Calculated properties

According to DFT-PBEsol, NiRu3 (space group Immm, No. 71) (at a pressure of 4.5 GPa) has a density of states within about 0.2 eV of the Fermi energy of 1.089 states/eV per atom and a mean Fermi velocity ⟨vF⟩ of 3.509 10⁵ m/s.
In the lab, unstrained LaMn2Si2 (I4/mmm) shows an ordered moment of 2.74 μB (for Mn, 4.2 K, neutron powder diffraction). At the revPBE level, LaMn2Si2 (space group I4/mmm) (+3% biaxial strain in the (001) plane, other dimensions held) shows a density of states within about 0.2 eV of the Fermi energy of 0.614 states/eV per atom, an electron spin polarization in an energy window around EF of -24.20 % and a maximum spin magnetic moment on a single atom of 1.971 Bohr magnetons.
According to DFT-PBE, Al2Ga2N3As (space group Pm, No. 6) has a density of states within about 0.2 eV of the Fermi energy of 0.026 states/eV per atom.
According to DFT-PBEsol, Zn2NdSi2 (space group I4/mmm, No. 139) (at a pressure of 8 GPa) has a density of states within about 0.2 eV of the Fermi energy of 1.411 states/eV per atom, an electron spin polarization in an energy window around EF of 69.82 % and a maximum spin magnetic moment on a single atom of 3.067 Bohr magnetons.
According to PBE+SOC, MoZrN2 (space group P-3m1, No. 164) (+2% [1-100] uniaxial strain) has a density of states within about 0.2 eV of the Fermi energy of 0.353 states/eV per atom and a mean Fermi velocity ⟨vF⟩ of 3.219 10⁵ m/s.
According to revPBE, TiMgN2 (space group P63/mmc, No. 194) (remark: doubtful) has a density of states within about 0.2 eV of the Fermi energy of 0.091 states/eV per atom.
At the DFT (LDA) level, CoAuInBi (space group Pmn21) shows a density of states within about 0.2 eV of the Fermi energy of 0.630 states/eV per atom.
According to DFT-PBEsol, ferrous chloride (space group Fm-3m, No. 225) (remark: not the ground state; doubtful: the average over energy may be far from the value at the Fermi level itself, and can even change the other way) has a density of states within about 0.2 eV of the Fermi energy of 1.740 states/eV per atom.